Compound, Space group, Method, Volume [Å³ per atom], measured
Sn₂O₃, R3̄, vdW-DF, 18.3, -
BaZnSi, P63/mmc, DFT (PBEsol), 25.8, volume 26.90 Å³/atom (diffraction)
MoW₂ZrS₆Te₂, Imm2, rVV10, 21.6, -
Li3PSSe3, Cm, DFT (PBEsol), 21.6, -
LaCuSTe, P21/c, vdW-DF3-opt1, 23.0, "volume 23.46 Å³/atom (153 K, diffraction)"
Hf₄VS₈Se₂, Cm, r²SCAN+D3(BJ), 22.1, -
NbRh₃Co₃Al, Amm2, r2SCAN meta-GGA, 12.8, -
NaGaPH, Cmc2₁, PET-MAD-S 1.6+D3(BJ) (machine-learned potential), 16.7, -
Sc₃Au₂Cu, P4/mmm, MACE-MPA-0 (machine-learned potential), 18.9, -
Sm₂CrMoO₈, I4̄m2, DFT (PBEsol), 14.7, -
NbCo₈, Immm, r2SCAN meta-GGA, 11.5, -
InAl₅P₂BiAs₃, P1, DFT (PBEsol), 24.1, -